Calculated properties

Ba3SrGe2O6 (P-3m1)
functional: DFT (PBEsol)
calculated Eg: 2.2 eV

SrNi3B (Imma)
functional: DFT-LDA
remark: doubtful: it includes the strain energy of another functional's geometry
heat of formation: -0.2 eV/atom

Fe6Co (R-3m)
functional: MEAM (force field)
elastic tensor component C44: 71.10 GPa
Poisson's ratio (Hill): 0.306
longitudinal wave velocity of the polycrystalline aggregate: 6.098 km s⁻¹
isotropic aggregate VS: 3.226 km s⁻¹
Debye temperature (elastic): 473.3 K

La4RhAg2In (R-3m)
functional: OFR2
DOS near EF (about ±0.2 eV): 0.716 states/eV per atom

ZnSnAsP (I212121), uniaxial [100] strain of +2.4%
functional: DFT (PBEsol)
remark: doubtful: the gap is so narrow that the bands may be inverted
electron band mass: 0.02 m0

SrPtF6 (Fm-3m), +1.5% biaxial strain parallel to (001)
functional: HSE06 hybrid DFT
density ρ: 3.925 g cm⁻³
mean nearest-neighbour distance: 1.995 Å
shortest Sr–X distance (X in the first shell): 2.394 Å
longest Sr bond length in the first coordination shell: 2.462 Å
lattice strain perpendicular to the (001) planes: -0.254 %

Si7C (Pm), under 10 GPa pressure
functional: Tersoff (force field)
average volume per atom: 16 A^3/atom

LiLu2NbO6 (P21/c)
functional: r2SCAN meta-GGA
calculated smallest direct gap: 4.040 eV

C8H8BrNO2 (P21), +6.75% shear strain between [100] and [010]
functional: DFT-LDA
calculated Eg: 2.3 eV

C2H5N7O4 (P21/c), at 1.5 GPa
functional: rVV10
average volume per atom: 9 A^3/atom
measured: C2H5N7O4 (P21/c) at ambient pressure: volume 9.37 Å³/atom (153 K, diffraction)

FeCo3Ge (Cmcm), under 4 GPa pressure
functional: DFT (PBEsol)
DOS near EF (about ±0.2 eV): 0.699 states/eV per atom
electron spin polarization in an energy window around EF: -32.41 %
maximum atom-resolved spin moment: 2.666 μ_B

ScNbN2 (P3m1)
functional: revTPSS
remark: doubtful: it includes the strain energy of another functional's geometry
heat of formation: -1.5 eV/atom

ZnIr2Ge (Fm-3m)
functional: LDA (VWN)
remark: doubtful
average band velocity magnitude at EF: 3.502 10⁵ m/s

CdZn2HgS4 (I-4)
functional: r2SCAN meta-GGA
heat of formation: -0.7 eV/atom

Fe5Co2Sn (I4/mmm)
functional: DFT (PBEsol)
magnetization M: 1.9 μB/atom

AlB4P5 (Imm2)
functional: HSE06 hybrid DFT
remark: doubtful: it includes the strain energy of another functional's geometry
heat of formation: -0.4 eV/atom